Simulation summary

With PBEsol on HSE06 bands + SOC, we obtain for antifluorite Be2C (-1.6% (001) biaxial strain) a one-third of the trace of the electron mobility tensor at 300 K of 2617 cm²/Vs, a μ_n (∥ strain plane, avg., 300 K) of 2266 cm²/Vs, an out-of-plane electron mobility at 300 K under in-plane strain of 3319 cm²/Vs, a hole mobility μ_h at 300 K (averaged over directions) of 1241 cm²/Vs, a ⟨μ_h⟩ in the strained plane (300 K) of 1076 cm²/Vs and a p-type carrier mobility at 300 K, perpendicular to the plane of applied strain of 1572 cm²/Vs.

With PBEsol on HSE06 bands + SOC, we obtain for zinc-blende AlAs (F-43m) (+3% uniaxial strain along [001]) a one-third of the trace of the electron mobility tensor at 300 K of 473.9 cm²/Vs, an electron mobility along the stress direction at 300 K of 602.8 cm²/Vs, an average μ_e perpendicular to the stress direction at T = 300 K of 409.5 cm²/Vs, a hole mobility μ_h at 300 K (averaged over directions) of 300.9 cm²/Vs, a 300 K mobility of holes in the loading direction of 219.6 cm²/Vs and a mean hole mobility transverse to the applied stress at 300 K of 341.5 cm²/Vs. Experiment gives unstrained AlAs (cubic, F-43m) an electron mobility of 180 cm²/(V s) (300 K). Experiment gives unstrained AlAs (zincblende, F-43m) a hole mobility of 105 cm²/(V s).

With PBEsol on HSE06 bands + SOC, we obtain for zinc-blende InP (F-43m) a one-third of the trace of the electron mobility tensor at 300 K of 3679 cm²/Vs and a hole mobility μ_h at 300 K (averaged over directions) of 167.0 cm²/Vs. Experimentally, it has an electron mobility of 4600 cm²/(V s) (295 K) and a hole mobility of 150 cm²/(V s) (low-field).

With PBEsol on HSE06 bands + SOC, we obtain for antifluorite Li2Se a one-third of the trace of the electron mobility tensor at 300 K of 118.8 cm²/Vs, a μ_n (∥ strain plane, avg., 300 K) of 118.8 cm²/Vs, an out-of-plane electron mobility at 300 K under in-plane strain of 118.9 cm²/Vs, a hole mobility μ_h at 300 K (averaged over directions) of 28.73 cm²/Vs, a ⟨μ_h⟩ in the strained plane (300 K) of 28.73 cm²/Vs and a p-type carrier mobility at 300 K, perpendicular to the plane of applied strain of 28.73 cm²/Vs.

With PBEsol on HSE06 bands + SOC, we obtain for 3C-SiC (F-43m) a one-third of the trace of the electron mobility tensor at 300 K of 2040 cm²/Vs and a hole mobility μ_h at 300 K (averaged over directions) of 168.2 cm²/Vs. In the lab, it shows an electron mobility of 800 cm²/(V s) (295 K, Hall mobility) and a hole mobility of 100 cm²/(V s) (295 K, Hall mobility).

Calculations on InAl2BN4 (P-42m) with PBEsol on HSE06 bands + SOC yield a one-third of the trace of the electron mobility tensor at 300 K of 763.2 cm²/Vs, an electron mobility perpendicular to the c axis at 300 K of 860.9 cm²/Vs, an electron mobility parallel to c at 300 K of 567.8 cm²/Vs, an electron mobility along the stress direction at 300 K of 567.8 cm²/Vs, an average μ_e perpendicular to the stress direction at T = 300 K of 860.9 cm²/Vs and a hole mobility μ_h at 300 K (averaged over directions) of 195.0 cm²/Vs.

With PBEsol on HSE06 bands + SOC, we obtain for B1 BaTe (-2% (110) biaxial strain) a one-third of the trace of the electron mobility tensor at 300 K of 61.78 cm²/Vs, a μ_n (∥ strain plane, avg., 300 K) of 62.50 cm²/Vs, an out-of-plane electron mobility at 300 K under in-plane strain of 60.35 cm²/Vs, a hole mobility μ_h at 300 K (averaged over directions) of 48.13 cm²/Vs, a ⟨μ_h⟩ in the strained plane (300 K) of 53.50 cm²/Vs and a p-type carrier mobility at 300 K, perpendicular to the plane of applied strain of 37.41 cm²/Vs.

Calculations on BeTe (F-43m) with PBEsol on HSE06 bands + SOC yield a one-third of the trace of the electron mobility tensor at 300 K of 457.9 cm²/Vs, an electron mobility along the stress direction at 300 K of 457.9 cm²/Vs, an average μ_e perpendicular to the stress direction at T = 300 K of 457.9 cm²/Vs, a hole mobility μ_h at 300 K (averaged over directions) of 619.7 cm²/Vs, a 300 K mobility of holes in the loading direction of 619.7 cm²/Vs and a mean hole mobility transverse to the applied stress at 300 K of 619.7 cm²/Vs. In experiments on it, the hole mobility is 20 cm²/(V s) (zincblende, 298 K).

Calculations on AlB2N3 (I-4m2) with PBEsol on HSE06 bands + SOC yield a one-third of the trace of the electron mobility tensor at 300 K of 542.5 cm²/Vs, an electron mobility perpendicular to the c axis at 300 K of 496.2 cm²/Vs, an electron mobility parallel to c at 300 K of 635.2 cm²/Vs, a hole mobility μ_h at 300 K (averaged over directions) of 80.68 cm²/Vs, a mobility of holes parallel to the basal plane at T = 300 K of 87.60 cm²/Vs and a hole mobility parallel to c at T = 300 K of 66.84 cm²/Vs.

With PBEsol on HSE06 bands + SOC, we obtain for wurtzite ZnS (+1.5% (0001) biaxial strain) a one-third of the trace of the electron mobility tensor at 300 K of 431.0 cm²/Vs, a μ_n (∥ strain plane, avg., 300 K) of 431.4 cm²/Vs, an out-of-plane electron mobility at 300 K under in-plane strain of 430.3 cm²/Vs, a hole mobility μ_h at 300 K (averaged over directions) of 42.93 cm²/Vs, a ⟨μ_h⟩ in the strained plane (300 K) of 34.69 cm²/Vs and a p-type carrier mobility at 300 K, perpendicular to the plane of applied strain of 59.41 cm²/Vs. When unstrained ZnS (phase not stated) is measured, the electron mobility is 180 cm²/(V s) (298 K). When unstrained ZnS (β, zincblende, F-43m) is measured, the hole mobility is 10 cm²/(V s).

Calculations on Zn2STe (P-4m2) with PBEsol on HSE06 bands + SOC yield a one-third of the trace of the electron mobility tensor at 300 K of 526.4 cm²/Vs, an electron mobility perpendicular to the c axis at 300 K of 503.8 cm²/Vs, an electron mobility parallel to c at 300 K of 571.7 cm²/Vs, a μ_n (∥ strain plane, avg., 300 K) of 503.8 cm²/Vs, an out-of-plane electron mobility at 300 K under in-plane strain of 571.7 cm²/Vs and a hole mobility μ_h at 300 K (averaged over directions) of 183.8 cm²/Vs.

With PBEsol on HSE06 bands + SOC, we obtain for KYS2 (R-3m) a one-third of the trace of the electron mobility tensor at 300 K of 35.26 cm²/Vs, an electron mobility perpendicular to the c axis at 300 K of 38.83 cm²/Vs and an electron mobility parallel to c at 300 K of 28.11 cm²/Vs.

With PBEsol on HSE06 bands + SOC, we obtain for Zr2N2S (P-3m1) (+1% (0001) biaxial strain) a one-third of the trace of the electron mobility tensor at 300 K of 193.2 cm²/Vs, a μ_n (∥ strain plane, avg., 300 K) of 229.3 cm²/Vs, an out-of-plane electron mobility at 300 K under in-plane strain of 121.2 cm²/Vs, a hole mobility μ_h at 300 K (averaged over directions) of 190.3 cm²/Vs, a ⟨μ_h⟩ in the strained plane (300 K) of 177.8 cm²/Vs and a p-type carrier mobility at 300 K, perpendicular to the plane of applied strain of 215.2 cm²/Vs.

Calculations on CuAu-ordered GaAlN2 (+0.5% (001) biaxial strain) with PBEsol on HSE06 bands + SOC (remark: doubtful) yield a one-third of the trace of the electron mobility tensor at 300 K of 1051 cm²/Vs and a μ_n (∥ strain plane, avg., 300 K) of 1126 cm²/Vs. Experimentally, Al0.5Ga0.5N (alloy, P63mc) has an electron mobility of 74 cm²/(V s) (film, 4.4e+18 carriers per cm³, n-type, Si-In co-doped).

Calculations on B2NP (Amm2) (-1.5% uniaxial strain along [100]) with PBEsol on HSE06 bands + SOC (remark: doubtful) yield a one-third of the trace of the electron mobility tensor at 300 K of 342.9 cm²/Vs, an electron mobility along the stress direction at 300 K of 407.0 cm²/Vs, an average μ_e perpendicular to the stress direction at T = 300 K of 310.8 cm²/Vs, a hole mobility μ_h at 300 K (averaged over directions) of 804.2 cm²/Vs, a 300 K mobility of holes in the loading direction of 193.6 cm²/Vs and a mean hole mobility transverse to the applied stress at 300 K of 1110 cm²/Vs.

With PBEsol on HSE06 bands + SOC, we obtain for B3N2P (I-4m2) (-1% (100) biaxial strain) a one-third of the trace of the electron mobility tensor at 300 K of 529.7 cm²/Vs, a μ_n (∥ strain plane, avg., 300 K) of 559.0 cm²/Vs, an out-of-plane electron mobility at 300 K under in-plane strain of 471.1 cm²/Vs and a ⟨μ_h⟩ in the strained plane (300 K) of 289.4 cm²/Vs.

With PBEsol on HSE06 bands + SOC, we obtain for ScAlN2 (P-4m2) (-1.6% (001) biaxial strain) (remark: doubtful) a one-third of the trace of the electron mobility tensor at 300 K of 253.0 cm²/Vs, a μ_n (∥ strain plane, avg., 300 K) of 270.4 cm²/Vs, an out-of-plane electron mobility at 300 K under in-plane strain of 218.3 cm²/Vs, a hole mobility μ_h at 300 K (averaged over directions) of 56.60 cm²/Vs, a ⟨μ_h⟩ in the strained plane (300 K) of 31.60 cm²/Vs and a p-type carrier mobility at 300 K, perpendicular to the plane of applied strain of 106.6 cm²/Vs.

Calculations on Sc2AlN3 (I4/mmm) with PBEsol on HSE06 bands + SOC yield a one-third of the trace of the electron mobility tensor at 300 K of 435.0 cm²/Vs, an electron mobility perpendicular to the c axis at 300 K of 614.9 cm²/Vs, an electron mobility parallel to c at 300 K of 75.23 cm²/Vs, an electron mobility along the stress direction at 300 K of 75.23 cm²/Vs, an average μ_e perpendicular to the stress direction at T = 300 K of 614.9 cm²/Vs and a hole mobility μ_h at 300 K (averaged over directions) of 257.3 cm²/Vs.

With PBEsol on HSE06 bands + SOC, we obtain for AlBP2 (R3m) (+0.8% uniaxial deformation along [0001]) (remark: doubtful) a one-third of the trace of the electron mobility tensor at 300 K of 425.8 cm²/Vs, an electron mobility along the stress direction at 300 K of 575.5 cm²/Vs, a hole mobility μ_h at 300 K (averaged over directions) of 267.4 cm²/Vs, a 300 K mobility of holes in the loading direction of 81.85 cm²/Vs and a mean hole mobility transverse to the applied stress at 300 K of 360.1 cm²/Vs.

With PBEsol on HSE06 bands + SOC, we obtain for zinc-blende GaAs (F-43m) (-4.5% biaxial strain in the (001) plane) a one-third of the trace of the electron mobility tensor at 300 K of 397.3 cm²/Vs, a μ_n (∥ strain plane, avg., 300 K) of 337.0 cm²/Vs, an out-of-plane electron mobility at 300 K under in-plane strain of 517.9 cm²/Vs, a hole mobility μ_h at 300 K (averaged over directions) of 1283 cm²/Vs, a ⟨μ_h⟩ in the strained plane (300 K) of 1503 cm²/Vs and a p-type carrier mobility at 300 K, perpendicular to the plane of applied strain of 842.6 cm²/Vs. As measured, unstrained GaAs (F-43m) has a hole mobility of 400 cm²/(V s) (low field). As measured, unstrained GaAs (cubic, F-43m) has an electron mobility of 8800 cm²/(V s).

With PBEsol on HSE06 bands + SOC, we obtain for RbYS2 (R-3m) (-1% (0001) biaxial strain) a one-third of the trace of the electron mobility tensor at 300 K of 37.49 cm²/Vs, a μ_n (∥ strain plane, avg., 300 K) of 41.20 cm²/Vs and an out-of-plane electron mobility at 300 K under in-plane strain of 30.07 cm²/Vs.

With PBEsol on HSE06 bands + SOC, we obtain for bromellite (BeO) a one-third of the trace of the electron mobility tensor at 300 K of 448.9 cm²/Vs, an electron mobility perpendicular to the c axis at 300 K of 454.1 cm²/Vs and an electron mobility parallel to c at 300 K of 438.5 cm²/Vs.

Calculations on wurtzite CdSe with PBEsol on HSE06 bands + SOC yield a one-third of the trace of the electron mobility tensor at 300 K of 715.0 cm²/Vs, an electron mobility perpendicular to the c axis at 300 K of 720.5 cm²/Vs, an electron mobility parallel to c at 300 K of 704.0 cm²/Vs, a hole mobility μ_h at 300 K (averaged over directions) of 41.44 cm²/Vs, a mobility of holes parallel to the basal plane at T = 300 K of 45.07 cm²/Vs and a hole mobility parallel to c at T = 300 K of 34.17 cm²/Vs. When it is measured, the electron mobility is 650 cm²/(V s) (300 K, undoped), the electron mobility is 650 cm²/(V s) (hexagonal (α)), the electron mobility is 650 cm²/(V s) (298 K), the hole mobility is 75 cm²/(V s) (300 K), the hole mobility is 50 cm²/(V s) (300 K) and the hole mobility is 75 cm²/(V s) (hexagonal (α)).

With PBEsol on HSE06 bands + SOC, we obtain for zinc-blende ZnTe (-1% (001) biaxial strain) a one-third of the trace of the electron mobility tensor at 300 K of 1470 cm²/Vs, a μ_n (∥ strain plane, avg., 300 K) of 1473 cm²/Vs, an out-of-plane electron mobility at 300 K under in-plane strain of 1464 cm²/Vs, a hole mobility μ_h at 300 K (averaged over directions) of 204.8 cm²/Vs, a ⟨μ_h⟩ in the strained plane (300 K) of 221.3 cm²/Vs and a p-type carrier mobility at 300 K, perpendicular to the plane of applied strain of 171.9 cm²/Vs. As measured, unstrained ZnTe (zinc blende, F-43m) has a hole mobility of 100 cm²/(V s) (approximate). As measured, unstrained ZnTe (zincblende, F-43m) has an electron mobility of 340 cm²/(V s) (300 K).

With PBEsol on HSE06 bands + SOC, we obtain for MgZn2O3 (P3m1) (+1% uniaxial deformation along [0001]) a one-third of the trace of the electron mobility tensor at 300 K of 210.9 cm²/Vs, an electron mobility along the stress direction at 300 K of 221.2 cm²/Vs and an average μ_e perpendicular to the stress direction at T = 300 K of 205.8 cm²/Vs.

With PBEsol on HSE06 bands + SOC, we obtain for InGaN2 (R-3m) a one-third of the trace of the electron mobility tensor at 300 K of 573.8 cm²/Vs, an electron mobility perpendicular to the c axis at 300 K of 570.4 cm²/Vs, an electron mobility parallel to c at 300 K of 580.6 cm²/Vs, a μ_n (∥ strain plane, avg., 300 K) of 570.4 cm²/Vs, an out-of-plane electron mobility at 300 K under in-plane strain of 580.6 cm²/Vs and a hole mobility μ_h at 300 K (averaged over directions) of 76.08 cm²/Vs.

Calculations on HfPtSi (F-43m) (-1.5% (111) biaxial strain) with PBEsol on HSE06 bands + SOC yield a one-third of the trace of the electron mobility tensor at 300 K of 57.38 cm²/Vs, a μ_n (∥ strain plane, avg., 300 K) of 54.08 cm²/Vs, an out-of-plane electron mobility at 300 K under in-plane strain of 63.99 cm²/Vs, a hole mobility μ_h at 300 K (averaged over directions) of 209.7 cm²/Vs, a ⟨μ_h⟩ in the strained plane (300 K) of 261.2 cm²/Vs and a p-type carrier mobility at 300 K, perpendicular to the plane of applied strain of 106.7 cm²/Vs.

With PBEsol on HSE06 bands + SOC, we obtain for cubic BP a one-third of the trace of the electron mobility tensor at 300 K of 1389 cm²/Vs, a μ_n (∥ strain plane, avg., 300 K) of 1389 cm²/Vs, an out-of-plane electron mobility at 300 K under in-plane strain of 1389 cm²/Vs, a hole mobility μ_h at 300 K (averaged over directions) of 1010 cm²/Vs, a ⟨μ_h⟩ in the strained plane (300 K) of 1010 cm²/Vs and a p-type carrier mobility at 300 K, perpendicular to the plane of applied strain of 1010 cm²/Vs. As measured, BP (F-43m) has an electron mobility of 120 cm²/(V s) (zincblende) and a hole mobility of 70 cm²/(V s) (sphalerite, low-temperature, 298 K).

Calculations on AlH3 (R-3c) (-0.75% biaxial strain in the (0001) plane) with PBEsol on HSE06 bands + SOC yield a one-third of the trace of the electron mobility tensor at 300 K of 641.6 cm²/Vs, a μ_n (∥ strain plane, avg., 300 K) of 442.2 cm²/Vs and an out-of-plane electron mobility at 300 K under in-plane strain of 1040 cm²/Vs.

Calculations on CsAu (Pm-3m) (+1% (001) biaxial strain) with PBEsol on HSE06 bands + SOC yield a one-third of the trace of the electron mobility tensor at 300 K of 158.3 cm²/Vs, a μ_n (∥ strain plane, avg., 300 K) of 165.0 cm²/Vs, an out-of-plane electron mobility at 300 K under in-plane strain of 145.0 cm²/Vs, a hole mobility μ_h at 300 K (averaged over directions) of 357.7 cm²/Vs, a ⟨μ_h⟩ in the strained plane (300 K) of 349.4 cm²/Vs and a p-type carrier mobility at 300 K, perpendicular to the plane of applied strain of 374.3 cm²/Vs.

With PBEsol on HSE06 bands + SOC, we obtain for BaAlSiH (P3m1) (-2.4% uniaxial deformation along [0001]) a one-third of the trace of the electron mobility tensor at 300 K of 142.8 cm²/Vs, an electron mobility along the stress direction at 300 K of 55.62 cm²/Vs, an average μ_e perpendicular to the stress direction at T = 300 K of 186.3 cm²/Vs, a hole mobility μ_h at 300 K (averaged over directions) of 126.2 cm²/Vs, a 300 K mobility of holes in the loading direction of 80.53 cm²/Vs and a mean hole mobility transverse to the applied stress at 300 K of 148.9 cm²/Vs.

With PBEsol on HSE06 bands + SOC, we obtain for NaCl-type CaTe a one-third of the trace of the electron mobility tensor at 300 K of 94.90 cm²/Vs and a hole mobility μ_h at 300 K (averaged over directions) of 77.21 cm²/Vs.